rutile (titanium(IV) oxide); LDA; volume: 10.1 Å³ per atom; vs lab value: volume 10.41 Å³/atom (diffraction)
marcasite ferrous disulfide, (001) biaxial strain, ε = -1%; PET-OMAD-S (machine-learned potential); volume: 12.8 Å³ per atom; vs lab value: unstrained FeS2 (Pnnm): volume 13.61 Å³/atom (diffraction)
HfZr2TiSi4 (Pm); PBE; volume: 16.9 Å³ per atom
Pb2SeTe (P4/mmm), +1.5% uniaxial strain along [110]; PBE; volume: 33.3 Å³ per atom
alpha-quartz SiO2 (P3221); non-SCC DFTB (tight binding); volume: 12.3 Å³ per atom; vs lab value: volume 12.58 Å³/atom (diffraction)
Ru2Mo2CN3 (P3m1, No. 156); PET-OMAD-S (machine-learned potential); volume: 10.1 Å³ per atom
tausonite (strontium titanium trioxide), uniaxial strain ∥ [110]: +1%; PET-OMat-S+D3(BJ) (machine-learned potential); volume: 12.1 Å³ per atom; vs lab value: unstrained SrTiO3 (Pm-3m): volume 11.85 Å³/atom (diffraction)
Ga3Au (Fm-3m, No. 225); PET-OMAD-S (machine-learned potential); volume: 17.4 Å³ per atom